First-principles data

crystal	symmetry	system	expt.	theory	remark	result
CdGaSbSe	No. 160	constrained to the CdGaAsSe lattice	-	r2SCAN	-	computed band gap 0.88 eV
GaB₃N₂P₂	No. 44	-	-	SOGGA	-	directionally averaged hole effective mass (harmonic mean) 1.306 m_0
YMnIrGe₂	No. 22	-	-	PET-OMat-S (machine-learned potential)	-	maximum phonon frequency at Γ (simulation cell) 282.4 1/cm
Ca₂ZnAsSb	No. 36	-	-	SevenNet-0 (machine-learned potential)	-	ΔE_f -0.89 eV per atom
TaNO	C2/m	-2.4% biaxial strain in the (001) plane, other dimensions held	-	r2SCAN	-	static dielectric constant 28.3
half-Heusler NbIrGe	-	-	-	TASK	-	computed min. direct gap 1.709 eV
Li₂HfZn₃	No. 123	-	-	PBEsol	without LO-TO splitting	highest phonon wavenumber at q = 0 (without LO–TO splitting) 372 1/cm
RuIr2	I4/mmm	on the lattice of RuPt2	-	r2SCAN	-	phonon-limited in-plane resistivity ρ_ab at room temperature 8.865 μΩ·cm; phonon-limited resistivity along the c axis at room temperature 11.45 μΩ·cm; λ_ep 0.576; electron MFP at room temperature 5.494 nm
TiMnPt₂	No. 139	-	-	SevenNet-l3i5 (machine-learned potential)	-	C44 74.25 GPa; Poisson's ratio (Hill) 0.361; v_L (polycrystal) 4.262 km s⁻¹; isotropic aggregate V_S 1.988 km s⁻¹; Debye temperature derived from elastic moduli 268.9 K
BaPtP₂	No. 10	-	-	r2SCAN	doubtful	intrinsic resistivity at 300 K 64.7 μΩ·cm
NbPd	No. 51	-	-	r²SCAN+SOC	-	volume per atom 16.2 A^3/atom
MgO	-	-	band gap 7.8 eV	HSE06	-	computed min. direct gap 6.541 eV